C14 Mn₂Nb by r²SCAN+D4 (remark: in its own antiferromagnetic order) → magnetic moment 0.00 μB per atom
L21 SnMnNi₂ by DFT-PBE → magnetic moment 1.02 μB per atom; vs experiment: saturation moment per atom 1.05 μB (L21, spontaneous magnetisation at 4.2 or 5 K)
NiBaF₄ (Cmc2₁) by PBE+U (remark: in its own antiferromagnetic order) → magnetic moment 0.00 μB per atom
lawrencite (FeCl₂) (R-3m) by r²SCAN+D4 (remark: in its own antiferromagnetic order) → magnetic moment 0.00 μB per atom; vs experiment: saturation moment per atom 1.467 μB (single crystal, in a saturating field, 4.2 K, saturation magnetisation above the metamagnetic transition)